At the r2SCAN+U level, Co3V2O8 (Cmc21) shows a volume of 11.1 Å3/atom. In the lab, Co3V2O8 (Cmce) shows a volume of 11.07 Å³/atom (diffraction).

According to r2SCAN+rVV10, a random alloy of PtTe1.48Se0.52 (P-3m1) has a volume of 24.0 Å3/atom.

According to r²SCAN, monoclinic MgWO₄ has a volume of 10.9 Å3/atom. Experimentally, it has a volume of 11.00 Å³/atom (diffraction).

According to r2SCAN+U, a random substitutional alloy of Ca(Cr₀.₂₅Al₀.₇₅)₂O₄ (#62) has a volume of 9.6 Å3/atom.

According to r²SCAN, a random alloy of Ni0.733Fe0.267Al (Pm-3m) has a volume of 11.8 Å3/atom.

At the r2SCAN+rVV10 level, C16H34Cu2N8O2PtS4 (P-1) shows a volume of 9.8 Å3/atom.

At the r2SCAN+U level, a random substitutional alloy of W₀.₅Rh₀.₅O₂ (#136) shows a volume of 11.0 Å3/atom.

According to r2SCAN+rVV10, monoclinic Ba₂SnS₄ (#14) has a volume of 28.7 Å3/atom. When Ba2SnS4 (Pna21) is measured, the volume is 29.54 Å³/atom (diffraction).

At the r²SCAN level, a random alloy of Mg2.833Sn0.167N2 (Ia-3) (remark: The cell didn't keep the structure that is given, since the atoms of one kind of site moved 0.27 Å together, so its values are those of a distorted form) shows a volume of 12.6 Å3/atom.

At the r²SCAN level, a random substitutional alloy of V₀.₅Mn₀.₅B (#63) shows a volume of 8.7 Å3/atom.

According to r²SCAN, a random alloy of La2Cu0.25Pd0.75O4 (I4/mmm) has a volume of 14.9 Å3/atom.

According to r2SCAN+rVV10, monoclinic KTlCdTe₂ (#12) has a volume of 36.3 Å3/atom.